First-principles data

Task: estimate the DFT-LDA result for LaPd2As2 (space group I4/mmm).
Answer: volume 18.5 Å^3/atom

Task: estimate the MACE-MPA-0 (machine-learned potential) result for GaAlLa2O6 (space group R-3) (at 20 GPa).
Answer: volume 10.6 Å^3/atom

Q: What does DFT (PBE) give for CdMgGe2O6 (space group R3)?
A: The volume is 10.9 Å^3/atom.

Q: What does Stillinger-Weber (force field) give for Hg2STe (space group P3m1)?
A: The volume is 29.0 Å^3/atom.

Q: What does DFT (PBEsol) give for ScCuO2 (space group P-6m2)?
A: The volume is 12.0 Å^3/atom.
As measured, ScCuO2 (P63/mmc) has a volume of 12.74 Å³/atom (290 K, diffraction).

Task: estimate the DFT (PBE) result for InGaAl2N4 (space group P-42m) (at 7.5 GPa).
Answer: volume 11.7 Å^3/atom

Q: What does PET-OMat-S (machine-learned potential) give for Zn2SSe (space group P3m1) (+0.75% [11-20] uniaxial strain)?
A: The volume is 22.0 Å^3/atom.

Q: What does SevenNet-l3i5 (machine-learned potential) give for ScSbTe3 (space group Immm)?
A: The volume is 31.2 Å^3/atom.